Simulation summary

Calculations on SnWO5 [I4mm] with DFT-PBEsol (remark: doubtful) yield an electron effective mass of 1.08 m_e. With DFT (r2SCAN), we obtain for Cu6InAuS4 [R-3] (remark: doubtful: it includes the strain energy of another functional's geometry) an enthalpy of formation of 0.0 eV/atom. With DFT-PBE, we obtain for In4AsSb2P [Pm] an enthalpy of formation of -0.1 eV/atom. With DFT (r2SCAN), we obtain for FeCo2Ni [P3m1] (remark: doubtful: it includes the strain energy of another functional's geometry) an enthalpy of formation of 0.0 eV/atom. Calculations on LuScTa2O8 [P2] (biaxial ε∥ = +1.6%, (001) plane) with DFT-PBE yield a mean in-plane normal stress in the tension-positive convention of 4.180 GPa. With SevenNet-0 (machine-learned potential), we obtain for FeCo2 [C2/m] (uniaxial [001] strain of -0.75%) a volume per atom of 11 A^3/atom. With vdW-DF-cx, we obtain for AlCo [Pm-3m] (fixed TiCo cell) a c44 of 109.9 GPa, a largest local spin magnetic moment μ_spin of 0.000 μB, a ν (Hill average) of 0.214, a polycrystalline longitudinal sound velocity of 6.410 km/s, an isotropic aggregate VS of 3.868 km/s and a Debye temperature from elastic wave velocities of 544.3 K. In experiments on unstrained AlCo (Pm-3m), the Debye temperature is 630 K (calorimetric, adiabatic low-temperature calorimetry). With DFT (LDA), we obtain for MgGeO2 [Cmc21] (+0.75% uniaxial strain along [010]) a calculated Eg of 1.7 eV. With DFT-PBE, we obtain for Si3Ge3N8 [Pm] (shear strain of +1.5% between the [100] and [010] directions) an E_strain of 0.623 meV/atom and a shear stress of 1.148 GPa. With DFT-PBE, we obtain for PbCdCl4 [P4/mmm] a lowest optical phonon frequency at Γ (imaginary shown as negative) of -81.58 1/cm. With DFT-PBEsol, we obtain for RbKSe3 [Cmc21] a lowest optical phonon frequency at Γ (imaginary shown as negative) of 43.47 1/cm. Calculations on Ga4PAs3 [P3m1] (at 6 GPa) with HSE06@PBE yield a calculated Eg of 1.5 eV. In experiments on Ga4PAs3 (alloy, F-43m), the band gap is 1.72 eV (film, photoluminescence). Calculations on HfMoO5 [C2/m] (uniaxial [100] strain of -1.6%) with DFT-PBEsol (remark: without LO-TO splitting) yield a top zone-centre optical mode of 964 1/cm. Calculations on rock-salt YSe [Fm-3m] with DFT (r2SCAN) yield a volume per atom of 24 A^3/atom. Measurements on it find a volume of 23.19 Å³/atom (diffraction). With DFT (r2SCAN), we obtain for Ta3AlC2 MAX phase (biaxial ε∥ = -1.2%, (10-10) plane) a volume per atom of 13 A^3/atom. Experiment gives unstrained Ta3AlC2 (P63/mmc) a volume of 13.32 Å³/atom (293 K, diffraction). With DFT-PBEsol, we obtain for LiZn [Pm-3m] a mass density of 4.291 g cm⁻³, an average nearest-neighbour interatomic distance of 2.629 angstrom, an a of 3.036 angstrom and a ⟨dNN⟩ (Li site, 12-fold coordination) of 2.765 angstrom. Calculations on Li2PbPBi [P4mm] with MS2 yield a DOS within ~0.2 eV of EF of 0.363 states/eV per atom. With revPBE, we obtain for CdZnTe2 [R3m] a calculated lowest direct bandgap of 0.905 eV. With GLLB-SC, we obtain for Ge4SSeTe2 [Pm] (+3.38% shear strain between [100] and [010]) an electron effective mass of 0.32 m_e. With DFT-PBEsol, we obtain for In2AlGaN4 [Cm] (biaxial ε∥ = +1%, (100) plane) a directional harmonic mean hole mass ⟨1/mh*⟩⁻¹ of 0.268 m_e, an E_strain of 2.464 meV/atom and a mean in-plane normal stress in the tension-positive convention of 3.109 GPa. With DFT-PBE, we obtain for InGaZnO4 [R3m] (+2% biaxial strain in (0001), no Poisson relaxation) a calculated lowest direct bandgap of 1.086 eV. In the lab, unstrained InGaZnO4 (R-3m) shows a band gap of 3.27 eV (powder, optical gap). With DFT-PBEsol, we obtain for Mg4SeTe3 [P-4m2] an a of 4.482 angstrom, a c lattice constant of 12.52 angstrom, a mass density of 3.692 g cm⁻³, an average nearest-neighbour interatomic distance of 2.714 angstrom, a shortest Se–X distance (X in the first shell) of 2.613 angstrom and a longest Se–neighbour distance in the first coordination sphere of 2.613 angstrom. Calculations on In2CrO6 [P-31m] (uniaxial [0001] strain of -1.5%) with MACE-MPA-0+D3(BJ) (machine-learned potential) yield a lowest optical phonon frequency at Γ (imaginary shown as negative) of 48.47 1/cm. Calculations on YSc2As3 [P4/mmm] with PET-MAD-S 1.6 (machine-learned potential) yield a volume per atom of 22 A^3/atom.